Calculated properties

compound & symmetry & experimental value & method & longitudinal speed of sound [km/s] & transverse speed of sound [km/s] & Debye temperature [K] \\
\hline
MnGa4 & #229 & Debye temperature = 389 K (cubic PtHg4 type, calorimetric, relaxation calorimetry) & DFT-PBEsol & 5.49 & 3.29 & 423 \\
cubic yttrium(III) oxide & #206 & longitudinal speed of sound = 6.66 km/s (cubic, polycrystal, 298 K, resonance), transverse speed of sound = 3.67 km/s (polycrystal, 99.99% dense, ultrasonic pulse-echo), Debye temperature = 465 K (cubic, single crystal) & vdW-DF3-opt2 & 6.79 & 3.59 & 485 \\
Heusler LiPd2Ge & Fm-3m & Debye temperature = 244 K (from the heat capacity's T³ term, on a polycrystal) & DFT (LDA) & 4.65 & 1.89 & 247 \\
alpha-niobium(IV) oxide & #88 & longitudinal speed of sound = 7.832 km/s (tetragonal, 296 K, Hill average from single-crystal constants, ultrasonic pulse), transverse speed of sound = 4.069 km/s (tetragonal, 298 K, Hill average from single-crystal constants, ultrasonic pulse), Debye temperature = 597 K (from elastic constants, from low-temperature ultrasonic elastic constants) & revPBE+D3 & 7.46 & 3.70 & 540 \\
boron subphosphide (B6P) & #166 & Debye temperature = 1160 K (boron carbide type, from elastic constants, sound velocities) & optB88-vdW & 13.2 & 8.60 & 1361 \\
CeNi2Al3 & P6/mmm & - & optB86b-vdW & 6.04 & 3.54 & 462 \\
chalcopyrite copper gallium selenide & - & Debye temperature = 275 K (chalcopyrite) & AM05 & 4.43 & 2.37 & 280 \\
alpha-calcium metal & - & longitudinal speed of sound = 4.18 km/s (α (Cu type, fcc)), transverse speed of sound = 2.49 km/s, Debye temperature = 229 K (calorimetric, low-temperature limit) & LAK & 4.58 & 2.55 & 229 \\
chalcopyrite cadmium silicon diphosphide & - & Debye temperature = 282 K (chalcopyrite) & revPBE+D3 & 5.77 & 3.05 & 368 \\
rhombohedral bismuth triselenide & #166 & Debye temperature = 182 K (0 K) & r2SCAN+rVV10 & 2.85 & 1.65 & 171 \\
Na2Ti2Sb2O & #139 & Debye temperature = 209 K (calorimetric, low-temperature heat capacity fit) & BLYP & 4.25 & 2.38 & 280 \\
yttrium hexaboride (YB6) & #221 & Debye temperature = 706 K (CaB6-type cubic, single crystal, calorimetric, low-temperature specific heat) & PBE+D3 & 8.70 & 4.62 & 651 \\
double perovskite barium nickel tungstate & - & - & revPBE & 5.13 & 2.82 & 387 \\
europium oxysulfate (Eu2O2(SO4)) & #15 & Debye temperature = 360 K (powder, calorimetric, common value for Y, La, Eu compounds, ±50 K) & DFT (LDA) & 5.40 & 2.71 & 397 \\
fcc gold & - & longitudinal speed of sound = 3.24 km/s (polycrystal, 295 K), transverse speed of sound = 1.19 km/s (polycrystal), Debye temperature = 175 K (Bloch-Grüneisen fit to resistivity) & revPBE+D3 & 3.30 & 1.23 & 160 \\
CrB-type ZrNi & - & Debye temperature = 270 K (CrB type) & DFT-r2SCAN & 5.14 & 2.27 & 293 \\
V & Im-3m & longitudinal speed of sound = 6023 m/s (293 K), transverse speed of sound = 2805 m/s (bcc, polycrystal), Debye temperature = 380 K (bcc, calorimetric) & DFT-r2SCAN & 6.05 & 2.14 & 294 \\
YNiGe3 & #65 & Debye temperature = 236 K (from the heat capacity, on a single crystal) & PBE+D3 & 5.28 & 3.09 & 391 \\
chromium aluminium carbide MAX phase & - & longitudinal speed of sound = 7550 m/s (211 MAX phase), transverse speed of sound = 4770 m/s (211 MAX phase), Debye temperature = 673 K (polycrystal, calorimetric, low-temperature heat capacity) & BLYP & 7.71 & 4.71 & 684 \\
tellurantimony (antimony tritelluride) & - & longitudinal speed of sound = 2.95 km/s (polycrystal, 300 K, resonant ultrasound), transverse speed of sound = 1.75 km/s (polycrystal, 300 K, resonant ultrasound), Debye temperature = 160 K (trigonal, 80 K) & optB86b-vdW & 3.18 & 1.86 & 184 \\
rhombohedral elemental bismuth & #166 & longitudinal speed of sound = 2200 m/s (polycrystal), transverse speed of sound = 1.1 km/s (polycrystal, 293 K), Debye temperature = 119 K (rhombohedral) & DFT-PBEsol & 2.51 & 1.33 & 131 \\
ytterbium hexaboride (YbB6) & #221 & Debye temperature = 265 K & revTPSS & 6.84 & 3.77 & 525 \\
cubic nickel diselenide & - & Debye temperature = 297 K (calorimetric) & optB88-vdW & 4.56 & 2.38 & 304 \\
α-Zr & P63/mmc & longitudinal speed of sound = 4.65 km/s (polycrystal, 293 K), transverse speed of sound = 2.3 km/s, Debye temperature = 290 K (calorimetric, low-temperature limit) & r2SCAN+D4 & 4.83 & 2.52 & 293 \\
CuV2S4 & Fd-3m & - & PBE+D3 & 5.86 & 2.81 & 371 \\
lanthanum oxysulphate (La2O2(SO4)) & #15 & Debye temperature = 360 K (powder, calorimetric, common value for Y, La and Eu compounds, +/-50 K, heat-pulse calorimetry) & DFT (LDA) & 5.70 & 2.83 & 400 \\
Ti2CS MAX phase & - & longitudinal speed of sound = 8200 m/s (polycrystal), transverse speed of sound = 5.2 km/s (hexagonal 211 MAX phase, ceramic, 300 K, ultrasonic echo-pulse), Debye temperature = 745 K (hexagonal 211 MAX phase, ceramic, 300 K, from elastic constants, ultrasonic time-of-flight) & SCAN & 9.04 & 5.53 & 784 \\
haydeeite (Cu3Mg(OH)6Cl2) & - & - & vdW-DF-cx & 5.00 & 2.84 & 423 \\
PbTaSe2 & #187 & Debye temperature = 144 K (single crystal, calorimetric, low-temperature heat capacity) & revPBE & 3.07 & 1.59 & 167 \\
cubic perovskite barium tin oxide & - & longitudinal speed of sound = 6.37 km/s (at 95% of full density, at room temperature, by ultrasonic pulse-echo, on a polycrystal), transverse speed of sound = 3333 m/s (cubic, single crystal, 298 K, flux-grown), Debye temperature = 497 K (cubic, single crystal, calorimetric, undoped, flux-grown, specific heat) & DFT-PBEsol & 6.24 & 3.66 & 502 \\
hexagonal ReB2 & P63/mmc & Debye temperature = 731 K (hexagonal ReB2 type, 295 K, from elastic constants, resonant ultrasound spectroscopy) & BEEF-vdW & 7.47 & 4.66 & 726 \\
PtTe & #166 & - & optB88-vdW & 2.91 & 1.51 & 170 \\